Calculated properties

Au3Sb2 (Pbam)
functional: PBEsol
formation energy from the elements: 0.05 eV atom⁻¹

Zr3NbCo8 (R3m, No. 160)
functional: r²SCAN
formation energy from the elements: -0.10 eV atom⁻¹

Bi2PoSe2 (R3m, No. 160), 2D form, 1 layer thick
functional: vdW-DF-C09
formation energy from the elements: -0.24 eV atom⁻¹

Ni3Sn2Sb (Cmcm, No. 63)
functional: r²SCAN
formation energy from the elements: -0.24 eV atom⁻¹

Nb8SnAu3C4 (Imm2, No. 44)
functional: PET-OMat-S (machine-learned potential)
formation energy from the elements: -0.45 eV atom⁻¹

ordered Mo0.75W0.25O3 (Cm, No. 8)
functional: rev-vdW-DF2
formation energy from the elements: -2.11 eV atom⁻¹

Cd4S2SeTe (Amm2, No. 38)
functional: PET-OMat-S (machine-learned potential)
formation energy from the elements: -0.57 eV atom⁻¹

LaNi2SnP (P4/nmm)
functional: SevenNet-0 (machine-learned potential)
formation energy from the elements: -0.77 eV atom⁻¹

D019 Ni3Sn
functional: HSE06
remark: doubtful: it includes the strain energy of another functional's geometry
formation energy from the elements: -0.15 eV atom⁻¹
observed: formation enthalpy = -93.8 kJ/mol

La2YLuO4Te2 (Amm2, No. 38)
functional: PBEsol
formation energy from the elements: -2.99 eV atom⁻¹

MgZr3Ti2 (P4/mmm, No. 123)
functional: SevenNet-l3i5 (machine-learned potential)
formation energy from the elements: 0.00 eV atom⁻¹

Sr2Mg2GaSn (P2_1/m, No. 11)
functional: PBEsol
formation energy from the elements: -0.47 eV atom⁻¹

Co3Ru3Ni2Cu6 (Amm2)
functional: N12
remark: doubtful: it includes the strain energy of another functional's geometry
formation energy from the elements: 0.15 eV atom⁻¹

Nb3V3Mo6Si4 (P1, No. 1)
functional: PBEsol
formation energy from the elements: -0.48 eV atom⁻¹

Ti2CrCo (P4/mmm, No. 123)
functional: HSE06
remark: doubtful: it includes the strain energy of another functional's geometry
formation energy from the elements: 0.15 eV atom⁻¹

Ti3Se2 (I4/mmm, No. 139)
functional: rVV10
formation energy from the elements: -0.87 eV atom⁻¹